With MACE-MPA-0 (machine-learned potential), we obtain for monoclinic C2NaO6Y (C2) a formation energy of -2.28 eV/atom.
With GGA-PBEsol, we obtain for trigonal Cd4Pb2S5Se (P3m1) (same cell size and shape as Cd4Hg2SeS5) a mean distance to the nearest neighbour of 2.528 Å and a mean distance from the Pb site to its 4 nearest neighbours of 2.723 Å.
With GGA-PBEsol, we obtain for tetragonal As2OSr4 (I4/mmm) (uniaxial [110] strain of +1.5%) (remark: doubtful) a mean electronic relative permittivity of 8.633.
With LDA, we obtain for rhombohedral GaIn2O6Sc (R3) (uniaxial [11-20] strain of -1.6%) a volume of 11.3 Å³/atom.
With GGA-PBEsol, we obtain for BiTaO4 (Cmmm) a lowest optical phonon at the zone centre (negative if imaginary) of -89.36 cm⁻¹ and a mean electronic relative permittivity of 6.902.
Calculations on tetragonal indium orthotantalate (P-4m2) with GGA-PBE yield a formation energy of -2.22 eV/atom.
Calculations on B1 sodium fluoride with GGA-PBE yield a volume of 12.9 Å³/atom. In the lab, NaF (Fm-3m) shows a volume of 12.44 Å³/atom (303 K, diffraction).
Calculations on A15 V3Ge (Pm-3n) with LDA yield a volume of 12.7 Å³/atom. As measured, it has a volume of 13.69 Å³/atom (diffraction).
Calculations on rhombohedral GaInO3 (R3c) (uniaxial [0001] strain of +3%) with GGA-PBEsol (remark: without LO-TO splitting) yield a highest zone-center phonon of 618 cm-1.
Calculations on hexagonal ordered Mg0.5Cd0.5C6 (P6/mmm) (under 15 GPa) with PET-MAD-S 1.6 (machine-learned potential) yield a volume of 10.0 Å³/atom.
Calculations on tetragonal PbPtSeTe (P4/mmm) with GGA-PBEsol yield an elastic constant C33 of 176.3 GPa, an elastic constant C44 of 12.20 GPa and a Poisson's ratio (Hill average) of 0.328.
Calculations on GaAlN2 (P3m1) (-0.8% biaxial strain in the (0001) plane) with HSE06@PBE yield a theoretical smallest direct gap of 3.967 eV.